Task: estimate the DFT-r2SCAN result for a neutral Te-on-Se antisite in a sheet of Sb2SeTe2 (35-atom cell).
Answer: calculated largest gap near E<sub>F</sub> 1.074 eV and calculated HOMO-LUMO gap 1.074 eV

Q: What does HSEsol give for a neutral Al vacancy (site 4 of 4) in kyanite (Al<sub>2</sub>SiO<sub>5</sub>) (32 atoms per supercell)?
A: The calculated largest gap near E<sub>F</sub> is 5.226 eV, the calculated HOMO-LUMO gap is 1.069 eV, the net spin magnetisation per cell is 3 μ_B and the maximum atom-resolved spin moment is 0.657 μ_B.
In the lab, undoped Al2SiO5 (kyanite, P-1) shows a band gap of 9.4 eV (300 K, normal-incidence specular reflectance).

Task: estimate the HSE06@PBE result for sapphire (Al<sub>2</sub>O<sub>3</sub>).
Answer: calculated largest gap near E<sub>F</sub> 7.614 eV and calculated HOMO-LUMO gap 7.614 eV
Experiment gives Al2O3 (R-3c) a band gap of 9.0 eV.

Task: estimate the DFT-HSE06 result for tetragonal RbNaHI [#99].
Answer: calculated largest gap near E<sub>F</sub> 4.292 eV and calculated HOMO-LUMO gap 4.292 eV

Q: What does r²SCAN+D3(BJ) give for a Sn atom occupying an In lattice site (site 1 of 2) in γ-InSe (sublattice concentration 1/14)?
A: The calculated largest gap near E<sub>F</sub> is 0.544 eV and the calculated HOMO-LUMO gap is 0.000 eV.
As measured, undoped InSe (γ, R3m) has a band gap of 1.29 eV.

Task: estimate the HSE06@PBE result for a neutral N vacancy (site 4 of 4) in rhombohedral GaAl<sub>5</sub>N<sub>6</sub> [#146] (48 atoms per supercell).
Answer: calculated largest gap near E<sub>F</sub> 2.893 eV, calculated HOMO-LUMO gap 0.826 eV, net spin magnetisation per cell 1 μ_B and maximum atom-resolved spin moment 0.149 μ_B

Task: estimate the r²SCAN+rVV10 result for a neutral P vacancy (next to 3 Al and 1 In) in orthorhombic InAl<sub>2</sub>P<sub>3</sub> [#44] (30 atoms per supercell).
Answer: calculated largest gap near E<sub>F</sub> 0.693 eV and calculated HOMO-LUMO gap 0.271 eV

Q: What does DFT-PBEsol give for orthorhombic CsBC<sub>7</sub> [#38]?
A: The calculated largest gap near E<sub>F</sub> is 0.396 eV and the calculated HOMO-LUMO gap is 0.396 eV.

Task: estimate the DFT-r2SCAN result for a neutral H vacancy in Sc2H3P3O9 [P63/m] (34-atom cell) (remark: doubtful).
Answer: calculated largest gap near E<sub>F</sub> 2.405 eV

Q: What does PBE0@PBE give for a neutral S vacancy (site 1 of 4) in trigonal W<sub>3</sub>S<sub>4</sub>Se<sub>2</sub> [#156] (36 atoms per supercell)?
A: The calculated largest gap near E<sub>F</sub> is 1.456 eV and the calculated HOMO-LUMO gap is 1.456 eV.

Task: estimate the DFT-PBEsol result for monoclinic GeSi<sub>3</sub>O<sub>8</sub> [#12].
Answer: calculated largest gap near E<sub>F</sub> 3.518 eV and calculated HOMO-LUMO gap 3.518 eV

Task: estimate the DFT-HSE06 result for a Se atom occupying a Br lattice site in tetragonal K<sub>2</sub>PtBr<sub>4</sub> [#123] (with 12.5% selenium and +2.4% equibiaxial strain parallel to (001) in the ordered crystal's frame) (remark: doubtful).
Answer: calculated largest gap near E<sub>F</sub> 1.351 eV

Task: estimate the DFT-HSE06 result for an Ag atom occupying a Ca lattice site in anhydrite (CaSO<sub>4</sub>) (sublattice concentration 1/8).
Answer: calculated largest gap near E<sub>F</sub> 5.724 eV, calculated HOMO-LUMO gap 1.573 eV, net spin magnetisation per cell 1 μ_B and maximum atom-resolved spin moment 0.574 μ_B

Task: estimate the DFT-r2SCAN result for monoclinic MgZnO<sub>2</sub> [#8].
Answer: calculated largest gap near E<sub>F</sub> 2.632 eV and calculated HOMO-LUMO gap 2.632 eV
In experiments on Mg0.5Zn0.5O (alloy), the band gap is 4.5 eV (film).

Q: What does HSE06@PBE give for tetragonal GeSiO<sub>4</sub> [#113]?
A: The calculated largest gap near E<sub>F</sub> is 4.958 eV and the calculated HOMO-LUMO gap is 4.958 eV.

Q: What does HSE03 give for an Al atom occupying a Si lattice site in monoclinic SiGe<sub>3</sub>O<sub>8</sub> [#5] (sublattice concentration 1/4)?
A: The calculated largest gap near E<sub>F</sub> is 4.587 eV, the calculated HOMO-LUMO gap is 0.588 eV, the net spin magnetisation per cell is 1 μ_B and the maximum atom-resolved spin moment is 0.217 μ_B.